Within PBE+D3(BJ), BeCd4Zn3Te8 in Pm ((100) plane strained biaxially by -2%) is found to have a calculated minimum direct energy gap of 1.362 eV.

Within HSE06, ordered In0.75Al0.25Sb0.5As0.5 in C2 ((100) plane strained biaxially by -1.6%) is found to have a calculated minimum direct energy gap of 0.670 eV.

Within AM05, Cs3RbF4 in Cmmm (-0.75% uniaxial strain along [100]) is found to have a calculated minimum direct energy gap of 5.344 eV.

Within RPBE, ordered Zr0.25Ti0.75O2 in P-4m2 (at 12 GPa) is found to have a calculated minimum direct energy gap of 2.309 eV.

Within mBJ, AlB4N5 in Cm (at 4 GPa) is found to have a calculated minimum direct energy gap of 4.006 eV.

ordered BiTe0.5Se0.5 in P3m1 was studied in LDA (remark: doubtful: the gap is so narrow that the bands may be crossed or inverted), where its calculated minimum direct energy gap equals 0.065 eV.

Within HSE06@PBE, InAlPAs in P3m1 (-2.4% biaxial strain in the (0001) plane) is found to have a calculated minimum direct energy gap of 1.234 eV.

K5SnAs3 in P2_1/c ((001) plane strained biaxially by -0.5%) was studied in PBEsol, where its calculated minimum direct energy gap equals 0.588 eV.

Within PW91, ordered Sc0.5Al0.5N in P-6m2 ([1-100]–[0001] shear strain: +3%) is found to have a calculated minimum direct energy gap of 2.004 eV.

ordered Cd0.5Zn0.5Te in P-4m2 (uniaxially strained by -0.5% along [100]) was studied in HSE06@PBE, where its calculated minimum direct energy gap equals 1.677 eV.

Within PBEsol, CuAgBr2 in R3m is found to have a calculated minimum direct energy gap of 0.329 eV.

Within HSE06, La3AgSiS7 in P6_3 ((0001) plane strained biaxially by -1.5%) is found to have a calculated minimum direct energy gap of 3.146 eV.

Within GW (G0W0@PBE), Cs3ClBr2 in P-6m2 is found to have a calculated minimum direct energy gap of 6.818 eV.

Within MS2, Sc2GaAlO6 in R3 is found to have a calculated minimum direct energy gap of 5.020 eV.

Within HSE06@PBE, HfSSe in P3m1 is found to have a calculated minimum direct energy gap of 1.981 eV.

Within HSE06@PBE, α-Si3N4 (uniaxially strained by -0.5% along [0001]) is found to have a calculated minimum direct energy gap of 6.129 eV. Measurements on unstrained Si3N4 (P31c) find an optical gap of 5.6 eV (powder, diffuse reflectance edge).

Pb2HfSnO6 in Pmm2 was studied in TPSS, where its calculated minimum direct energy gap equals 2.369 eV.

Within PW91, wurtzite AlSb in P63mc (+1.6% biaxial strain in the (0001) plane) is found to have a calculated minimum direct energy gap of 0.801 eV. Experimentally, AlSb (F-43m) has a smallest direct gap of 2.22 eV (single crystal, 300 K, p-type, electroreflectance).

La2YScO6 in Amm2 (at 5 GPa) was studied in PBEsol, where its calculated minimum direct energy gap equals 3.659 eV.

sinoite (Si2N2O) ([001]–[100] shear strain: +3%) was studied in HSE06@PBE, where its calculated minimum direct energy gap equals 6.383 eV.

ordered AlP0.75As0.25 in Cm was studied in PBE, where its calculated minimum direct energy gap equals 1.735 eV.

Within SCAN, ordered Mg0.75Zn0.25S0.75Se0.25 in Pm is found to have a calculated minimum direct energy gap of 3.197 eV.

HfNBr in Pmmn (at 8 GPa) was studied in GLLB-SC, where its calculated minimum direct energy gap equals 3.697 eV.

SnGeN2 in Ima2 (-0.75% biaxial strain in the (001) plane) was studied in PBE0@PBE, where its calculated minimum direct energy gap equals 2.752 eV.